formula, space group, system, method, result, experiment
BaCuSb, P6₃/mmc, -, DFT (PBE), formation energy -0.72 eV per atom, -
CsFeH3, Pm-3m, -, DFT (r2SCAN), density 4.57 g/cm³; energy above competing phases 370 meV/atom; cohesive energy 2.25 eV/atom; states at Fermi level 0.09 per eV per atom, -
Sc2Ti2O5Se2, I4/mmm, -, hybrid DFT (HSE06), magnetic moment 0.00 μB per atom, -
GaNi₇, Fm3̄m, -, DFT (PBE), bulk modulus 189 GPa, -
F₃Fe, C2, -, r2SCAN+U, largest atomic moment 4.06 μB; magnetisation 0.23 T; lead of parallel spins over the best other order -103 meV per magnetic atom, "F3Fe (Fd-3m): ordered moment 3.32 μB (for Fe, by neutron scattering); F3Fe (R-3c): saturation magnetisation 0.004 T (300 K, weak net moment of antiferromagnet)"
CrMnSe₃V, Cc, -, DFT (r2SCAN), largest atomic moment 4.30 μB; magnetisation 0.00 T; lead of parallel spins over the best other order -104.2 meV per magnetic atom, -
Na5NiS4, I-42m, -, BEEF-vdW, density 2.11 g/cm³, -
AgCdSe₂Tl, I4̄m2, -, r2SCAN+rVV10, density 7.63 g/cm³; cohesive energy 2.88 eV/atom, -
HfO₄Si, I4₁/amd, -, the Bethe-Salpeter equation (on r2SCAN's bands), binding energy of the lowest singlet exciton by the Bethe-Salpeter equation 1.201 eV; height of the first bright exciton above the lowest singlet 18 meV; total oscillator strength of the first bright exciton 0.13 per nm³; best-polarised oscillator strength of the first bright exciton 0.4 per nm³; height of the lowest singlet exciton above the lowest triplet 101.5 meV, -
Ag₅Li₇Se₆, P1, -, DFT (r2SCAN), density 5.04 g/cm³; energy above competing phases 9 meV/atom; cohesive energy 3.13 eV/atom, -
Fe₂NaO₄, P1̄, -, r2SCAN+U+rVV10, volume 11.8 Å³ per atom, -
Cl₄P, P2₁, -, r2SCAN+D4, magnetic moment 0.00 μB per atom, -
alpha-CdSO4, Pmn21, -, hybrid DFT (HSE06), computed least direct gap 5.70 eV, -
MnFe2TcO6, R32, -, r2SCAN+U, magnetic moment 0.00 μB per atom, -
Be₂CN₃Rb, C2/c, -, hybrid DFT (HSE06), computed band gap 2.43 eV, -
La₂MoO₆Sc, P2₁/c, "double counting: following, kelvin: 600", PBEsol+DMFT at 600 K, "magnetic ions' share of the states at the poorer edge of the gap by DMFT, taken as 0 if there is no gap or a wide band sets it 74 %", -
Pb5Te4Se, I4/mmm, -, r2SCAN+rVV10, density 8.13 g/cm³; energy above competing phases 16 meV/atom; cohesive energy 3.33 eV/atom, -
Rb2Ag2HfSe4, C222, -, r2SCAN+rVV10, density 5.54 g/cm³; energy above competing phases -2 meV/atom; cohesive energy 3.94 eV/atom, -
AlCl₃IK, Pna2₁, -, DFT (r2SCAN), energy above competing phases 19 meV/atom, -
Ba₃O₆U, Fm3̄m, -, hybrid DFT (HSE06), computed band gap 4.02 eV, -
PbFCl-type FIPb, -, -, r2SCAN+rVV10, density 7.43 g/cm³; energy above competing phases -18 meV/atom; cohesive energy 3.50 eV/atom, -
BaHf₂O₆Ra, P4/mmm, -, DFT (r2SCAN), volume 14.8 Å³ per atom, -
Br₃GeRb, Pna2₁, -, DFT (r2SCAN), formation energy -1.20 eV per atom, -
BPH3F5, P21/m, -, r2SCAN+D4, "strongest Raman line above 50 cm⁻¹ 2543 cm⁻¹; scattering efficiency of the strongest Raman line above 50 cm⁻¹ 84.1 10⁻⁹ per cm and steradian; scattering efficiency of all the Raman lines above 50 cm⁻¹, longitudinal ones aside 233.2 10⁻⁹ per cm and steradian; share of the strongest Raman line in the area of all above 50 cm⁻¹, longitudinal ones aside 36 %; highest vibration at Γ, without the longitudinal shift 2625 cm⁻¹", -
CuFeS₄, P2₁/c, -, DFT (r2SCAN), volume 14.6 Å³ per atom, -
Ba₂CdO₃, Pnma, -, DFT (r2SCAN), magnetic moment 0.00 μB per atom, -
Cu₃Ni₄O₁₂Y, Im3̄, -, DFT (r2SCAN), magnetic moment 0.20 μB per atom, -
Ca₄F₃₀Sb₂Zr₃, C2/m, -, PBE0, computed least direct gap 7.90 eV; computed band gap with spin-orbit coupling 7.89 eV; density 2.67 g/cm³; energy above competing phases 15 meV/atom, -
vacancy-ordered double perovskite Cl₆Cs₂Hf, -, -, r2SCAN+rVV10, magnetic moment 0.00 μB per atom, -
LiSr2Mg2N3, P3m1, -, r2SCAN+rVV10, magnetic moment 0.00 μB per atom, -
N₄Si₂SrZn, P6̄2c, -, DFT (r2SCAN), volume 13.3 Å³ per atom, -
FeNa₂Se₂, Ibam, -, r2SCAN+rVV10, volume 22.6 Å³ per atom, -